{"compound": "La₂Pd₃Si", "space_group": "Pmm2", "method": "DFT (r2SCAN)", "mean atomic volume [Å³ per atom]": 22.3}
{"compound": "CsAgCl₄", "space_group": "C2/c", "method": "r2SCAN+rVV10", "mean atomic volume [Å³ per atom]": 29.2}
{"compound": "monoclinic Rb₂MoO₄", "method": "DFT (r2SCAN)", "mean atomic volume [Å³ per atom]": 20.2, "lab value": "volume 20.24 Å³/atom (diffraction)"}
{"compound": "BaV₂O₆", "space_group": "C222", "method": "DFT (LDA)", "mean atomic volume [Å³ per atom]": 14.8}
{"compound": "Sm₂TcAl₃", "space_group": "P6₃/mmc", "method": "DFT (r2SCAN)", "mean atomic volume [Å³ per atom]": 20.2}
{"compound": "Zr₆ON", "space_group": "P-31c", "method": "DFT (r2SCAN)", "mean atomic volume [Å³ per atom]": 18.1}
{"compound": "NaHf₂ZrN₄", "space_group": "R3m", "method": "DFT (r2SCAN)", "mean atomic volume [Å³ per atom]": 12.4}
{"compound": "Hf₂CSe MAX phase", "method": "r2SCAN+rVV10", "mean atomic volume [Å³ per atom]": 15.7}
{"compound": "BaH₂", "space_group": "Pnma", "method": "DFT (r2SCAN)", "mean atomic volume [Å³ per atom]": 18.5, "lab value": "volume 18.54 Å³/atom (diffraction)"}
{"compound": "SrCuScS₃", "space_group": "Cmcm", "method": "hybrid DFT (HSE06)", "mean atomic volume [Å³ per atom]": 20.1}
{"compound": "Nd₃ZnO", "space_group": "I4/mcm", "system": "spin-unpolarized", "method": "DFT (r2SCAN)", "mean atomic volume [Å³ per atom]": 23.5}
{"compound": "ordered Mg₀.₁₂₅Zn₀.₈₇₅O", "space_group": "P3m1", "method": "hybrid DFT (HSE06)", "mean atomic volume [Å³ per atom]": 11.9}
{"compound": "Gd2NiAs2", "space_group": "P63/mmc", "method": "DFT-PBEsol", "mean atomic volume [Å³ per atom]": 20.5}
{"compound": "K₂MgGeTe₄", "space_group": "I-42m", "method": "r2SCAN+rVV10", "mean atomic volume [Å³ per atom]": 32.5}
{"compound": "TlAlSiO₄", "space_group": "Pnma", "method": "DFT (r2SCAN)", "mean atomic volume [Å³ per atom]": 15.1, "lab value": "TlAlSiO4 (P21/c): volume 15.04 Å³/atom (diffraction)"}
{"compound": "SrScO(BO₃)", "space_group": "Pnma", "method": "DFT (r2SCAN)", "mean atomic volume [Å³ per atom]": 12.5}
{"compound": "BaSr₂IrO₅", "space_group": "Immm", "method": "DFT (r2SCAN)", "mean atomic volume [Å³ per atom]": 15.2}
{"compound": "LiRhS₂", "space_group": "P-3m1", "method": "DFT (r2SCAN)", "mean atomic volume [Å³ per atom]": 15.7}
{"compound": "Ti₂Co₃Sn₂", "space_group": "P-4m2", "method": "DFT (r2SCAN)", "mean atomic volume [Å³ per atom]": 15.3}
{"compound": "HfPtSi", "space_group": "Pnma", "method": "DFT (r2SCAN)", "mean atomic volume [Å³ per atom]": 16.0, "lab value": "volume 15.91 Å³/atom (diffraction)"}
{"compound": "Sc₃Cu₄Ge₄", "space_group": "Immm", "method": "DFT (r2SCAN)", "mean atomic volume [Å³ per atom]": 15.7}
{"compound": "Sr₃TiO₅", "space_group": "Pmmn", "method": "DFT (r2SCAN)", "mean atomic volume [Å³ per atom]": 14.7}
{"compound": "Ca2Mg2CuAs3", "space_group": "P63/mmc", "method": "r2SCAN+rVV10", "mean atomic volume [Å³ per atom]": 21.6}
{"compound": "BaGa(BO3)F2", "space_group": "P63/m", "method": "DFT (r2SCAN)", "mean atomic volume [Å³ per atom]": 12.4, "lab value": "volume 12.54 Å³/atom (diffraction)"}
{"compound": "Pb₅Bi₂Te₈", "space_group": "P-3m1", "method": "r2SCAN+rVV10", "mean atomic volume [Å³ per atom]": 34.4}
{"compound": "K₄CoMo₃O₁₂", "space_group": "P-1", "method": "r2SCAN+U", "mean atomic volume [Å³ per atom]": 17.5}
{"compound": "Ca₂InN", "space_group": "Cmcm", "method": "r2SCAN+rVV10", "mean atomic volume [Å³ per atom]": 21.7, "lab value": "volume 22.16 Å³/atom (diffraction)"}
{"compound": "Rh₂Zn₃", "space_group": "I4/mmm", "method": "DFT (r2SCAN)", "mean atomic volume [Å³ per atom]": 13.4}
{"compound": "BaAl₂Te₄", "space_group": "P4/nbm", "method": "r2SCAN+rVV10", "mean atomic volume [Å³ per atom]": 35.0, "lab value": "volume 34.77 Å³/atom (diffraction)"}
{"compound": "MgAuIn", "space_group": "F-43m", "method": "DFT (r2SCAN)", "mean atomic volume [Å³ per atom]": 22.4}
{"compound": "Pd₂InAs", "space_group": "P2₁/c", "method": "DFT (r2SCAN)", "mean atomic volume [Å³ per atom]": 17.9}
{"compound": "NaGeSbTe₃", "space_group": "P3m1", "method": "r2SCAN+rVV10", "mean atomic volume [Å³ per atom]": 29.7}